{"formula": "Ru2Co3(1 0 0) slab", "sg": "C2/m", "case": "7.2 Å film", "xc": "mBEEF", "net magnetization [μ_B/atom]": 1.60}
{"formula": "Ag2ZnAsS4", "sg": "I-4", "case": "Si_As, 1 in 4", "xc": "DFT-r2SCAN", "remark": "doubtful: the cells may differ in a second way, such as a distortion that only some of them made, so their differences needn't come from the stated change", "average DOS within approximately ±0.4 eV of the Fermi level [states/eV per atom]": 0.173}
{"formula": "MgNi3", "sg": "C2/m", "case": "In_Mg (20-fold site), 1 in 9", "xc": "SevenNet-l3i5 (machine-learned potential)", "substitution energy [eV]": 0.29}
{"formula": "Y5Si3", "sg": "P63/mcm", "xc": "DFT (LDA)", "average DOS within approximately ±0.4 eV of the Fermi level [states/eV per atom]": 0.694}
{"formula": "MnGeCl4", "sg": "C2/m", "case": "sheet, 2 layers", "xc": "DFT-HSE06", "ionization energy [eV]": 7.36}
{"formula": "SrPb2Ti3O9", "sg": "Pm", "case": "neutral V_Pb (site 1 of 2), 30-atom cell", "xc": "r2SCAN50", "theoretical largest spacing between adjacent energy levels near the Fermi level [eV]": 4.333, "theoretical E_LUMO − E_HOMO [eV]": 4.333}
{"formula": "Ag2ZnSnS4", "sg": "I-42m", "case": "Ca substituting for Ag, 1 in 8", "xc": "r2SCAN+D3(BJ)-ATM", "theoretical largest spacing between adjacent energy levels near the Fermi level [eV]": 0.552, "theoretical E_LUMO − E_HOMO [eV]": 0.000}
{"formula": "ScF3", "sg": "Pm-3m", "xc": "PET-MAD-S 1.6 (machine-learned potential)", "average volume per atom [A^3/atom]": 16.4, "measured": "volume 16.15 Å³/atom (300 K, diffraction)"}